Simulation summary

At the DFT-HSE06 level, In4GaN5 (space group R-3m) shows a volume of 11.8 Å³ per atom.

According to DFT-r2SCAN, Al5P3BiSb (space group R3m) has a volume of 24.3 Å³ per atom.

According to vdW-DF-cx, Zn2GaAl2 (space group I4/mmm) has a volume of 17.7 Å³ per atom.

At the mBEEF level, Cr2Co (space group Fd-3m) (biaxially strained by -1.5% in the (111) plane) shows a volume of 10.7 Å³ per atom.

According to HSE06+D3(BJ), NbS2 (niobium disulfide) (space group C2/m) has a volume of 17.7 Å³ per atom.

At the PET-OMat-S (machine-learned potential) level, antifluorite Na2Se (space group Fm-3m) shows a volume of 26.8 Å³ per atom. As measured, Na2Se (Fm-3m) has a volume of 26.31 Å³/atom (diffraction).

According to DFT-PBEsol, ZrIrSb (space group F-43m) has a volume of 20.7 Å³ per atom.

According to PET-OMat-S (machine-learned potential), GeSi2 (space group I41/amd) has a volume of 21.4 Å³ per atom.

At the PET-MAD-S 1.6+D3(BJ) (machine-learned potential) level, Ba4Se3Te (space group I4/mmm) shows a volume of 37.6 Å³ per atom.

According to DFT-r2SCAN, AgAlGeSe3S (space group P1) has a volume of 24.6 Å³ per atom.

At the DFT-PBEsol level, Au4SnSiBi4 (space group Pm) shows a volume of 25.1 Å³ per atom.

At the DFT-PBEsol level, CaAs2S3O (space group Cm) shows a volume of 22.2 Å³ per atom.

According to PET-OMat-S (machine-learned potential), In3BN4 (space group P-43m) has a volume of 12.8 Å³ per atom.

At the DFT-PBEsol level, scrutinyite-type tin dioxide (biaxially strained by +0.8% in the (001) plane) shows a volume of 12.0 Å³ per atom. Experimentally, unstrained SnO2 (P42/mnm) has a volume of 11.92 Å³/atom (diffraction).

According to DFT-HSE06, Cd6SeS5 (space group P-62m) has a volume of 21.0 Å³ per atom.

At the DFT-r2SCAN level, LuMgNO (space group P4/mmm) shows a volume of 11.9 Å³ per atom.

According to SevenNet-l3i5 (machine-learned potential), BaMgSe2 (space group Cm) has a volume of 28.2 Å³ per atom.

At the PET-OMat-S (machine-learned potential) level, RhCdAuZn3 (space group I4/mmm) shows a volume of 16.0 Å³ per atom.

At the DFT-HSE06 level, LaS2 (lanthanum disulfide) (space group C2/m) shows a volume of 25.9 Å³ per atom. As measured, LaS2 (Pnma) has a volume of 22.93 Å³/atom (diffraction).

At the r²SCAN+D3(BJ)-ATM level, SrCa3Sn2O8 (space group Pm) shows a volume of 13.4 Å³ per atom.

At the DFT-PBEsol level, YFe2Ga2C (space group P4/mmm) shows a volume of 13.2 Å³ per atom.

At the DFT (LDA) level, In2Se5 (space group I4/m) shows a volume of 25.5 Å³ per atom.

At the PET-OMat-S (machine-learned potential) level, LiScC (space group F-43m) (+2% uniaxial strain along [111]) shows a volume of 12.6 Å³ per atom.

At the SevenNet-0 (machine-learned potential) level, CaAl2O4 (space group P21/m) (+1.6% biaxial strain in the (001) plane) shows a volume of 10.9 Å³ per atom. As measured, unstrained CaAl2O4 (P21/c) has a volume of 12.76 Å³/atom (diffraction).

At the DFT-r2SCAN level, Cs2TiCl6 (cesium hexachlorotitanate) (space group P-3m1) shows a volume of 29.9 Å³ per atom. Experimentally, Cs2TiCl6 (Fm-3m) has a volume of 29.64 Å³/atom (diffraction).

At the DFT-r2SCAN level, Sr2AsBr (space group C2/m) shows a volume of 33.2 Å³ per atom.

At the DFT-r2SCAN level, NaCuGa2O4 (space group P-6m2) shows a volume of 11.5 Å³ per atom.

According to SG4, TiCu3 (space group Pmmn) has a volume of 12.5 Å³ per atom.

According to DFT-PBEsol, In4Co4BiSb3 (space group P-43m) (+1% axial strain in the [110] direction) has a volume of 19.5 Å³ per atom.

According to PET-OMat-S (machine-learned potential), Ag2In2Se3S (space group Pm) has a volume of 28.3 Å³ per atom.

At the WC level, spinel zinc gallate (space group Fd-3m) shows a volume of 10.4 Å³ per atom.

According to PET-MAD-S 1.6 (machine-learned potential), MgCdHg2S4 (space group Pm) has a volume of 25.1 Å³ per atom.